Computed values

When Cu2O (#224) (+3% [111] uniaxial strain) is calculated with PBEsol, the E_strained − E_unstrained is 0.425 meV atom⁻¹ and the σ_uniaxial (tensile > 0) is 0.329 GPa.

In the lab, WP (MnP type, Pnma) shows a density of 12.06 g/cm³ (direct density measurement). When WP (P-6m2) is calculated with PBE, the volumetric mass density is 12.16 g/cm^3, the nearest-neighbor distance averaged over all atoms is 2.469 angstrom, the unit-cell parameter a is 3.246 angstrom, the unit cell dimension c is 3.214 angstrom and the average distance from the W site to its 6 nearest neighbors is 2.469 angstrom.

When SiMo4Ge7 (Pm) (+1.5% biaxial strain in the (001) plane) is calculated with PET-OMAD-S (machine-learned potential), the E_strained − E_unstrained is 7.317 meV atom⁻¹ and the average of the two in-plane principal stresses (tension taken as positive) is 4.985 GPa.

We ran LDA on MnNiS2 (Imma) and found that its net spin moment is 0.8 μ_B/atom.

We ran r2SCAN+rVV10 on Ca2Bi2Te5 (#164) and found that its cell volume per atom is 35 Å³ per atom.

When Ba2Li2CS (P-6m2) is calculated with PET-MAD-S 1.6 (machine-learned potential), the cell volume per atom is 22 Å³ per atom.

When Li2BiAsO6 (R3) is calculated with MACE-MPA-0 (machine-learned potential), the Hill-averaged shear modulus G_H is 24.15 GPa, the isotropic Young's modulus in the Voigt–Reuss–Hill (VRH) scheme is 64.46 GPa, the elastic tensor component C11 is 192.9 GPa, the elastic tensor component C12 is 91.34 GPa, the elastic tensor component C13 is 7.19 GPa and the elastic tensor component C33 is 80.24 GPa.

We ran PBE+D3 on TlGaSeTe (#187) and found that its formation energy from the elements is -0.3 eV atom⁻¹.

Experiment gives unstrained MgSiP2 (I-42d) a volume of 20.65 Å³/atom (diffraction). We ran SCAN on chalcopyrite MgSiP2 (-1.6% [001] uniaxial strain) and found that its cell volume per atom is 21 Å³ per atom.

When an isolated sheet of MgAl2H8 (biaxially strained in plane by +1%) is calculated with LAK, the E_vac − E_CBM is 2.9 eV.

When 1T-PtSe2 (P-3m1) (-3% biaxial strain in the (0001) plane, other dimensions held) is calculated with r2SCAN, the mean density of states in a window of roughly ±0.2 eV centred on E_F is 0.201 states/eV per atom and the average Fermi velocity is 4.897 10⁵ m/s.

We ran PBE+D3 on Cs2PbSnBr5Cl (#38) and found that its formation energy from the elements is -1.8 eV atom⁻¹.